Q: What does GFN1-xTB (tight binding) give for Al4As3GaP2 in I-4m2?
A: The min. optical phonon freq. at Γ (imag. as negative) is 55.84 1/cm.

Q: What does r2SCAN+rVV10 give for TaNb2Rh3 intermetallic in P4/mmm?
A: The formation energy per atom is -0.47 eV/atom.

Q: What does rMS-RPBEl give for LaScIn2N4 in Cmmm?
A: The average DOS within approximately ±0.2 eV of the Fermi level is 0.070 states/eV per atom.

Task: estimate the AK13 result for K2NaLiTe2 (potassium sodium lithium telluride) in P-4m2.
Answer: one-third of the trace of the high-frequency dielectric tensor 3.364, directionally averaged long-wavelength refractive index 1.834 and birefringence (ne − no) -0.037

Task: estimate the SevenNet-l3i5 (machine-learned potential) result for Sc2Ni2Si (scandium nickel silicide) in Immm (-1.5% equibiaxial strain in (001)).
Answer: strain energy 5.435 meV atom⁻¹ and ⟨σ∥⟩ (tension positive) -3.826 GPa

Task: estimate the r2SCAN result for α-vanadium pentoxide (+1.5% equibiaxial strain in (100)).
Answer: average volume per atom 13.0 Å^3/atom
As measured, unstrained V2O5 (Pmmn) has a volume of 12.65 Å³/atom (diffraction).

Task: estimate the LDA (VWN) result for Hf2WAl3 in R-3m.
Answer: average DOS within approximately ±0.2 eV of the Fermi level 0.672 states/eV per atom

Task: estimate the SevenNet-l3i5 (machine-learned potential) result for ordered Nb0.5Ta0.5Mo2 in Cmm2.
Answer: formation energy per atom -0.10 eV/atom

Task: estimate the r2SCAN+D3(BJ) result for SbGaTe3 in P21/m (remark: without LO-TO splitting).
Answer: top zone-centre optical mode 219 1/cm

Task: estimate the LDA result for Co2Zn2Ge (cobalt zinc germanide) in P-3m1 (-2.4% [11-20] uniaxial strain) (remark: without LO-TO splitting).
Answer: top zone-centre optical mode 316 1/cm

Q: What does PBEsol give for Cs2I4Se in I4/mmm (+1.2% equibiaxial strain in (001))?
A: The theoretical lowest direct bandgap is 1.596 eV.

Task: estimate the rVV10 result for carbon dioxide (CO2) in P42/mnm (at 4 GPa).
Answer: min. optical phonon freq. at Γ (imag. as negative) 144.2 1/cm

Task: estimate the r2SCAN result for Ba2CaB2Se4S2 in P-1.
Answer: directionally averaged hole effective mass (harmonic mean) 0.657 m_e, highest Γ-point phonon frequency of the simulation cell 826.1 1/cm and formation energy referenced to the C2/m phases of Ba2CaB2S6 and Ba2CaB2Se6 0.775 meV atom⁻¹

Q: What does r2SCAN+SOC give for Ti2WRh3 intermetallic in P4/mmm (remark: doubtful: it includes the strain energy of another functional's geometry)?
A: The formation energy per atom is -0.53 eV/atom.

Task: estimate the PET-OMat-S (machine-learned potential) result for Hf4LiCu intermetallic in Cmmm.
Answer: average volume per atom 19.3 Å^3/atom

Q: What does BLYP give for InCu3O2 (indium copper oxide) in R-3m?
A: The average DOS within approximately ±0.2 eV of the Fermi level is 0.061 states/eV per atom.

Q: What does r2SCAN give for Ba2SrRuSe6 in I4/m?
A: The min. optical phonon freq. at Γ (imag. as negative) is -109.5 1/cm.

Q: What does HSE06 give for CoNiCuSn2 intermetallic in P3m1 (remark: without LO-TO splitting)?
A: The top zone-centre optical mode is 265 1/cm.

Task: estimate the r2SCAN result for Y2NiSi (yttrium nickel silicide) in Amm2.
Answer: average DOS within approximately ±0.2 eV of the Fermi level 0.778 states/eV per atom and average electron speed at the Fermi level 2.357 10⁵ m/s

Q: What does HSE12s give for Ru2CuAl9 in P-3m1 (remark: without LO-TO splitting)?
A: The top zone-centre optical mode is 425 1/cm.

Q: What does HSE06 give for Ba2SrCaTe4 in Cmmm?
A: The highest Γ-point phonon frequency of the simulation cell is 154.8 1/cm and the formation energy referenced to the Cmmm phases of Ba3CaTe4 and Sr3CaTe4 is 26.4 meV atom⁻¹.

Task: estimate the M06-2X result for CsFH2KNa in I4mm.
Answer: theoretical bandgap 4.59 eV

Q: What does rVV10+SOC give for Ba2MnTeO6 in Fm-3m (remark: not the ground state)?
A: The largest on-site spin moment is 4.397 μB and the largest orbital moment magnitude on any atom is 0.002 μB.
Experimentally, it has an ordered moment of 4.34 μB (for Mn, 2.1 K, neutron powder diffraction).

Task: estimate the LDA result for B1 indium nitride.
Answer: average volume per atom 12.2 Å^3/atom
Experimentally, InN (P63mc) has a volume of 15.39 Å³/atom (diffraction).